* ordered WSe1.75Te0.25 (P3m1, #156): PBE+D3(BJ) lattice constant a 3.305 Å, lattice constant c 25.82 Å, density 9.622 g/cm³, mean distance to the nearest neighbour 2.551 Å, shortest distance from Se to its first shell of neighbours 2.531 Å, longest distance from Se to its first shell of neighbours 2.539 Å
* Ga2Al2SbAs3 (Fmm2), +1.8% shear strain between [001] and [010]: GFN1-xTB (tight binding) energy relative to the unstrained cell 0.709 meV/atom, shear stress 0.554 GPa
* ScNbO4 (P-4m2), at 5 GPa: SevenNet-0 (machine-learned potential) volume 10.4 Å³/atom
* AuPTe2O8 (P2, #3): PBEsol (remark: doubtful) formation energy -1.09 eV/atom
* ordered Mg0.5Zn0.5F2 (I4_1/a, #88): PBE volume 11.6 Å³/atom
* YGa2AlN4 (P2/m), on the lattice of YSc2AlN4: r²SCAN+rVV10 bulk modulus 126 GPa
* MgSnAl4O8 (C2/m, #12): PBEsol theoretical smallest direct gap 1.588 eV
* InAl2AsBi2 (Cm, #8): r²SCAN volume 30.6 Å³/atom
* K2OsCl4Br2 (Imm2, #44), at 2 GPa: revTPSS theoretical band gap 0.00 eV
* PbSnSeTe (P4/mmm, #123): RPBE theoretical band gap 0.00 eV
* fluorite-type CoSi2 (Fm-3m, #225): rSCAN volume 12.6 Å³/atom [experimental value: volume 12.87 Å³/atom (diffraction)]
* NiCu2 (Fm-3m, #225): PBEsol volume 13.0 Å³/atom
* Mo4SSeTe6 (P3m1), +1.5% uniaxial strain along [11-20]: rev-vdW-DF2 lattice constant a 3.463 Å, lattice constant c 27.33 Å, density 7.310 g/cm³, mean distance to the nearest neighbour 2.649 Å, shortest distance from Se to its first shell of neighbours 2.564 Å, longest distance from Se to its first shell of neighbours 2.575 Å
* wurtzite-stannite Cu2ZnSnS4: rSCAN (remark: doubtful: it includes the strain energy of another functional's geometry) formation energy -0.59 eV/atom [experimental value: Cu2ZnSnS4 (I-4): formation enthalpy -468 kJ/mol, or -0.606 eV per atom (at 298 K, by reaction calorimetry from simple sulphides)]
* GaAlO3 (R3m, #160): GW (G0W0@PBE) theoretical smallest direct gap 5.044 eV [experimental value: GaAlO3 (alloy, R-3c): band gap 6.45 eV (film, XPS energy-loss onset)]
* Ru2Nb3N5 (R-3m, #166): PBEsol density of states within about 0.2 eV of the Fermi level 0.317 states/eV per atom
* V2NiGaN (P4/mmm, #123), on the lattice of Mn2NiGaN: r²SCAN density of states within about 0.2 eV of the Fermi level 0.423 states/eV per atom, largest spin moment on one atom 0.000 μB
* Sr2HfTiO6 (P4/mmm, #123), at 6 GPa: PET-MAD-S 1.6+D3(BJ) (machine-learned potential) volume 12.4 Å³/atom
* Ba2CaIrO6 (Fm-3m, #225): PBE density of states within about 0.2 eV of the Fermi level 0.222 states/eV per atom, spin polarisation near the Fermi level 27.10 %, largest spin moment on one atom 1.455 μB
* Au3Bi3In2Sn (P3m1, #156): PBE density of states within about 0.2 eV of the Fermi level 0.433 states/eV per atom
* WTiO4 (Cmmm, #65): PBEsol (remark: doubtful: it includes the strain energy of another functional's geometry) formation energy -2.48 eV/atom
* SnSc2Te4 (R-3m, #166): LDA bulk modulus 36 GPa
* Ti8CN3 (P2/m, #10), at 12 GPa: r²SCAN density of states within about 0.4 eV of the Fermi level 0.466 states/eV per atom
* SnSi2O6 (C2, #5), +3% uniaxial strain along [100], other dimensions held: rSCAN theoretical smallest direct gap 4.146 eV